## rock salt potassium chloride
HSE results
theoretical E_gap: 6.5 eV
experiment: band gap 8.1 eV (threshold of recombination-luminescence excitation)

## titanite-type CaSi2O5 (space group C2/c)
r2SCAN+rVV10 results
theoretical E_gap: 5.9 eV

## orthorhombic Co3Ba4O10 (space group Cmce)
r²SCAN results
remark: the magnetic order is undecided
magnetic moment per atom: 0.0 μB per atom

## bismutocolumbite (bismuth niobate)
r2SCAN+rVV10 results
magnetic moment per atom: 0.0 μB per atom

## orthorhombic Ni5ZrO10B2 (space group Pnma)
r2SCANh results
mean atomic volume: 10 A^3/atom

## tetragonal Ga4GeAs2Te (space group I-42m), (102)-oriented surface
r2SCAN+rVV10 results
surface energy: 0.8 J/m²

## PbZrO3 (space group Pbam), (001) surface
band alignment (HSE06, as a correction to r2SCAN) results
remark: from the mean of two faces 0.5 eV apart
HSE06 CBO vs. GaAs: 2.47 eV
HSE06 hole injection barrier from GaAs: 0.11 eV
lower of the electron and hole barriers from GaAs (HSE06, most stable facet): 0.11 eV

## tetragonal AuPd4 (space group I4/m), (110)-oriented surface
r²SCAN results
surface energy: 1.7 J/m²

## tetragonal Nb7Ti (space group I4/mmm), (114)-oriented surface
DFT-LDA results
work function: 4.8 eV

## Cu3In2 (space group P-3m1)
r²SCAN results
magnetic moment per atom: 0.0 μB per atom

## orthorhombic SrGe2O5 (space group Cmce), neutral O vacancy defect
r²SCAN results
total magnetic moment change ΔM upon vacancy formation: 0.00 μ_B

## Hf4SiN3 (space group P63/mmc), (20-23) surface
r²SCAN results
surface energy: 1.9 J/m²